Computed values

Task: estimate the GGA-PBEsol result for InSbTe3 (space group Cm) (at 0.5 GPa) (remark: doubtful: the gap is so narrow that the bands may be crossed or inverted).
Answer: calculated band gap 0.02 eV

Q: What does GGA-PBE give for CO2 (space group P42/mnm)?
A: The calculated band gap is 0.46 eV.

Q: What does GGA-PBEsol give for Li3N (space group P6/mmm)?
A: The calculated band gap is 1.09 eV.
Experimentally, it has a band gap of 2.2 eV (300 K).

Q: What does HSE06@PBE give for Li2TaNbO6 (space group R-3)?
A: The calculated band gap is 4.92 eV.

Task: estimate the GGA-PBE result for Al3Bi3N8 (space group P-6) (pressurized to 15 GPa).
Answer: calculated band gap 0.00 eV

Task: estimate the GGA-PBE result for ordered NaBiS1.5Se0.5 (space group Imm2) ([001] axis strained by +1.6%, remaining dimensions unchanged) (remark: doubtful: the k-points may have missed a band edge, or a crossing of bands).
Answer: calculated band gap 0.81 eV

Task: estimate the r2SCAN+D4 result for Al4SbPS3 (space group P-6m2) (pressurized to 8 GPa).
Answer: calculated band gap 0.00 eV

Q: What does WC give for Na2O (space group Pn-3m) (lattice fixed to that of Ag2O)?
A: The calculated band gap is 0.83 eV.

Q: What does HSE06@PBE give for a two-dimensional structure of HfSSe?
A: The calculated band gap is 1.53 eV.

Task: estimate the r²SCAN result for Cr2MoN3 (space group P-62m) (P-62m ordered phase, 50% dissimilar pairs).
Answer: calculated band gap 0.00 eV

Task: estimate the GGA-PBE result for TiO2 (space group P3221).
Answer: calculated band gap 3.37 eV
Measurements on TiO2 (anatase, I41/amd) find a band gap of 3.3 eV (298 K, stated as direct).

Task: estimate the GGA-PBEsol result for V6PN2 (space group P312).
Answer: calculated band gap 0.00 eV

Task: estimate the GGA-PBE result for NiZnGa4 (space group C2/m).
Answer: calculated band gap 0.00 eV

Q: What does HSE06@PBE give for GeBiSb3S7 (space group P3m1)?
A: The calculated band gap is 0.86 eV.

Q: What does GGA-PBE give for ZnIn2S4 (space group Fd-3m) (-1.6% uniaxial strain parallel to [111])?
A: The calculated band gap is 1.55 eV.
In the lab, unstrained ZnIn2S4 (Fd-3m) shows a band gap of 2.0 eV (powder, UV-vis absorption edge).

Q: What does rev-vdW-DF2 give for Sn3PbO4 (space group R3m) (pressurized to 1 GPa)?
A: The calculated band gap is 1.07 eV.

Q: What does GW (G0W0@PBE) give for t-HfO2 (+2% uniaxial strain parallel to [001])?
A: The calculated band gap is 6.18 eV.
Measurements on HfO2 (phase not stated) find a band gap of 5.6 eV (approximate, gate dielectric).

Task: estimate the GW (G0W0@PBE) result for ZrSiO4 (space group F-43m) (at 1.5 GPa).
Answer: calculated band gap 7.03 eV
Measurements on ZrSiO4 (body-centred tetragonal, I41/amd) at ambient pressure find a band gap of 6.5 eV (approximate experimental value).

Q: What does HSE06@PBE give for InAsO4 (space group P3121)?
A: The calculated band gap is 4.18 eV.

Task: estimate the LAK result for La3ScGe3 (space group P-6m2) (pressurized to 4.5 GPa).
Answer: calculated band gap 0.00 eV

Q: What does GGA-PBEsol give for Ba2SmCu3O7 (space group Pmmm) ((001) in-plane biaxial strain of +2.4%, no out-of-plane cell relaxation)?
A: The calculated band gap is 0.00 eV.

Task: estimate the GGA-PBEsol result for AuAg3 (space group Pmmn) (+1.2% uniaxial strain parallel to [010]).
Answer: calculated band gap 0.00 eV

Q: What does HSE give for GeO2 (space group Pa-3)?
A: The calculated band gap is 2.89 eV.
When GeO2 (rutile, P42/mnm) is measured, the band gap is 4.6 eV.

Task: estimate the HSE result for h-BN (space group P63/mmc).
Answer: calculated band gap 4.83 eV
Measurements on it find a band gap of 6.4 eV (hexagonal, approximate).